First-principles data

Task: estimate the r²SCAN result for ZrNb2N3 (space group Immm) (-1% biaxial strain in the (001) plane).
Answer: longest distance from Zr to its first shell of neighbours 2.202 Å and strain normal to the (001) plane 1.012 %

Q: What does GGA-PBEsol give for ScTaPd6 (space group P4/mmm) (+4.5% uniaxial strain along [001]) (remark: doubtful)?
A: The density of states within about 0.2 eV of the Fermi level is 0.227 states/eV per atom.

Task: estimate the r²SCAN result for the barium calcium niobium oxide BaCaNb₂O₆ (space group P4/mmm, No. 123).
Answer: volume 13.3 Å³/atom

Task: estimate the GGA-PBE result for elemental bismuth (space group Fm3̄m, No. 225).
Answer: density of states within about 0.2 eV of the Fermi level 0.717 states/eV per atom and mean Fermi velocity 12.72 10⁵ m/s

Task: estimate the PBE0@PBE result for the tantalum niobium oxide TaNbO₅ (space group P2/m, No. 10) ((100) in-plane biaxial strain of +1%).
Answer: calculated band gap 4.41 eV

Q: What does PET-OMat-S (machine-learned potential) give for intermetallic Mn₃Co₃Sn₂ (space group P4̄m2, No. 115)?
A: The bulk modulus is 118 GPa.

Q: What does PET-OMat-S (machine-learned potential) give for intermetallic Fe₆PdNi (space group P4/mmm, No. 123) (remark: doubtful: it relaxed to a cell whose proportions differ from the given one's by over 8%)?
A: The lowest optical phonon at the zone centre (negative if imaginary) is 132.1 cm⁻¹.

Q: What does r²SCAN give for V₂GeO₄F₂ (space group Pnma, No. 62)?
A: The longest distance from V to its first shell of neighbours is 2.016 Å.

Q: What does r2SCAN+D3(BJ) give for Na3NbO8 (space group I-42m) (remark: doubtful)?
A: The hole mass (harmonic mean over directions) is 4.863 m_e.

Q: What does MACE-MPA-0 (machine-learned potential) give for the cobalt manganese nickel sulfide CoMnNiS₄ (space group Imma, No. 74) (remark: without LO-TO splitting)?
A: The top optical phonon is 329 cm-1.

Task: estimate the GGA-PBE result for Mn3O4 (space group I41/amd) (-2.25% uniaxial strain along [001]) (remark: not the ground state).
Answer: mean transverse strain 0.636 %

Q: What does PET-OMAD-S (machine-learned potential) give for rock salt lead monosulfide?
A: The volume is 25.7 Å³/atom.
When it is measured, the volume is 26.15 Å³/atom (diffraction).

Q: What does GGA-PBE give for manganese selenophosphate (space group C2/m, No. 12)?
A: The calculated band gap is 0.00 eV.
As measured, MnPSe3 (R-3) has a band gap of 2.5 eV.

Q: What does GGA-PBEsol give for the barium lead hafnium oxide BaPbHf₂O₆ (space group Pmm2, No. 25)?
A: The calculated smallest direct gap is 3.699 eV.

Task: estimate the PET-MAD-S 1.6 (machine-learned potential) result for Ti₅Al₂C₃ MAX phase (+3% biaxial strain in (0001), no Poisson relaxation).
Answer: energy relative to the unstrained cell 27.45 meV/atom and mean in-plane stress, positive in tension 10.62 GPa

Task: estimate the PBE+D3(BJ) result for hexagonal Sb2Te (space group P-3m1) (+0.5% biaxial strain in the (0001) plane).
Answer: lattice constant a 4.328 Å, lattice constant c 17.12 Å, density 6.658 g/cm³, mean distance to the nearest neighbour 2.997 Å, shortest distance from Te to its first shell of neighbours 3.018 Å and longest distance from Te to its first shell of neighbours 3.397 Å
In the lab, unstrained Sb2Te (P-3m1) shows a = 4.272, c = 17.633 Å.